DFT results

crystal  symmetry  system  method  remark  result  experimental value
Be1 Cs2 K2 Sb2  R-3m  -  PET-MAD-S 1.6 (machine-learned potential)  -  minimum optical phonon frequency ω_min at the Γ point (imaginary modes negative) 22.89 1/cm; κ_l,avg (300 K) 0.580 W/mK; lattice thermal conductivity κ_⊥ (normal to c) at 300 K 0.626 W/mK; κ_L along the c axis at 300 K 0.488 W/mK; orientation-averaged phonon thermal conductivity at 300 K for isotopically pure material 0.581 W/mK  -
TaN  P-62m  at 6 GPa  HSE06  -  volume per atom 11.1 Å³ per atom  TaN (P-62m) at ambient pressure: volume 11.34 Å³/atom (diffraction)
Rb4 S1 Te1  R-3m  -  PBEsol  -  volume per atom 43.7 Å³ per atom  -
barium carbonate (BaCO3)  R3m  -0.5% biaxial strain in the (0001) plane  HSE06  -  a-axis length 5.309 Å; unit cell dimension c 9.365 Å; crystal density 4.301 g/cc; average distance from each atom to its closest neighbor 1.576 Å; shortest Ba nearest-neighbour distance 2.732 Å; d_max from Ba to its first coordination shell 2.864 Å  unstrained BaCO3 (witherite, Pnma): density 4.29 g/cm³ (specific gravity)
gamma′-Pt3Al  -  -0.8% biaxial strain in the (110) plane  CHGNet 0.3.0 (machine-learned potential)  -  volume per atom 15.1 Å³ per atom  -
Mo2RuIr5Al4  I4/mmm  +1.6% uniaxial strain along [100], other dimensions held  r²SCAN  without LO-TO splitting  highest Γ-point phonon frequency 393 1/cm  -
Cd2Sn2P3Sb  C2  -  TASK  -  harmonic average of the effective mass of holes over crystal directions 0.165 m0  -
Ag1 Ba1 Sb1  P-6m2  -  SCAN  -  volume per atom 31.5 Å³ per atom  Ag1 Ba1 Sb1 (P63/mmc): volume 30.99 Å³/atom (diffraction)
Cs2Zn2AsP  C2/m  -  MACE-MPA-0 (machine-learned potential)  -  polycrystalline transverse sound velocity 2.161 km s⁻¹; elastic Debye temperature θ_D 227.1 K  -
LuAlWO6  P312  on the lattice of LaAlWO6  HSE06  -  calculated E_g 4.47 eV  -
Ge1 Mg1 Zr2  P4/mmm  -  HSE06  -  K_0 98 GPa  -
Bi1 Ga1 In2 P2  Cm  -  HSE06  doubtful: it includes the strain energy of another functional's geometry  formation energy -0.21 eV atom⁻¹  -
Hf2 Se6 Ti1  R-3  +3% biaxial strain in the (0001) plane  rVV10  without LO-TO splitting  highest Γ-point phonon frequency 209 1/cm  -
ZnVF6  P312  -  MACE-MPA-0 (machine-learned potential)  -  G_VRH 23.61 GPa; VRH Young's modulus 61.31 GPa; elastic stiffness c11 72.89 GPa; elastic stiffness c12 33.42 GPa; elastic stiffness c13 35.15 GPa; elastic stiffness c33 111.2 GPa  -
Br5 Cl1 Cs1 Li1 Sn1  P1  -  PBEsol  -  volume per atom 35.8 Å³ per atom  -
Y2ZrN3  P-3m1  at 16 GPa  PBEsol+SOC  -  DOS within ~0.2 eV of E_F 0.181 states/eV per atom  -
zinc-blende CdSe  F-43m  -  HSE06  -  calculated E_g 1.49 eV  band gap 1.7 eV (zincblende, 300 K)
Co4 Cu2 Ni3 Pt3  I4/mmm  -  r²SCAN  -  net magnetization 0.91 μ_B/atom  -
Cs1 K1 P1 Rb1  F-43m  -  PBEsol  -  K_0 16 GPa  -
C2 Nb1 Ta1  P-6m2  -  r²SCAN+SOC  -  formation energy -0.58 eV atom⁻¹  -
Cu1 Ru2 Ta1  I-4m2  on the lattice of TaRu2Pt  HSE06  -  net magnetization 0.51 μ_B/atom  -
Hf3 O8 Ti1  C2/m  -  HSE06  -  calculated lowest direct bandgap 4.191 eV  -
Cu1 Mo1 Ru2  P4/mmm  -  r²SCAN  -  formation energy 0.12 eV atom⁻¹  -
CsAgO2  C2/c  -  r²SCAN+D4  -  calculated E_g 1.56 eV  -